{"compound": "E-phase TiNiSi", "method": "r²SCAN", "K_0 [GPa]": 187}
{"compound": "Tl2Mg2S3", "space_group": "R-3m", "method": "PBEsol", "E_form [eV/atom]": -0.95}
{"compound": "Nd2O3 (neodymia)", "space_group": "R-3c", "system": "(01-12) surface plane", "method": "r²SCAN", "remark": "on (01−12), C next to Nd, H to Nd and O", "r2SCAN activation energy for CH4 dissociation from the gas phase [eV]": 0.72, "r2SCAN activation energy for dissociation of adsorbed CH4 [eV]": 0.93, "energy of the CH4 dissociation transition state with the r2SCAN functional [eV]": 0.72}
{"compound": "SrPd3O4", "space_group": "Pm-3n", "method": "HSE06", "theoretical energy band gap [eV]": 0.32, "measured": "band gap = 0.22 eV (cubic NaPt3O4-type, ceramic, transport measurements)"}
{"compound": "La2Pd", "space_group": "C2/m", "system": "species: H2 N2 O2", "method": "r²SCAN", "−ΔE_rxn for H2 uptake [eV per molecule]": 2.14, "relative mass taken up as H2 in the first step [%]": 0.52, "−ΔE_rxn for N2 uptake [eV per molecule]": 6.05, "relative mass taken up as N2 in the first step [%]": 1.8, "−ΔE_rxn for O2 uptake [eV per molecule]": 12.18, "relative mass taken up as O2 in the first step [%]": 6.2}
{"compound": "Ti4SiB7", "space_group": "Pmmm", "method": "PBEsol", "K_0 [GPa]": 242}
{"compound": "Y2BiScO6", "space_group": "R-3", "method": "r²SCAN", "V/N [Å^3/atom]": 14.1}
{"compound": "ZrNi5", "space_group": "P63mc", "method": "r²SCAN", "mean E_vac for a set of vacancies [eV]": 1.87}
{"compound": "CsNb4O10", "space_group": "Cm", "method": "r²SCAN", "E_form [eV/atom]": -2.79}
{"compound": "Bi6RuO12", "space_group": "P-1", "system": "neutral V_O, O-rich", "method": "r²SCAN", "formation energy E_f [eV]": 0.61}
{"compound": "LuScMg4Rh4", "space_group": "Amm2", "system": "(131) surface plane", "method": "r²SCAN", "γ_surf [J m-2]": 1.33}
{"compound": "PdW4Mo3S14", "space_group": "R3", "method": "r2SCAN+rVV10", "K_0 [GPa]": 66}
{"compound": "SiP2O7NH3", "space_group": "P3", "method": "r2SCAN+rVV10", "crystallographic density D_x [g/cm^3]": 2.73, "energy above the lowest-energy combination of other phases [meV atom⁻¹]": -4, "cohesive energy E_c [eV/atom]": 5.08}
{"compound": "full-Heusler Fe2MnSi", "system": "(331) surface plane", "method": "r²SCAN", "γ_surf [J m-2]": 2.50}
{"compound": "CsRb3InHf2ZrSbO12", "space_group": "P3m1", "method": "r²SCAN", "total magnetic moment per atom [μB per atom]": 0.00}
{"compound": "Mn3TiN4", "space_group": "I4/mmm", "method": "r²SCAN", "total magnetic moment per atom [μB per atom]": 0.00}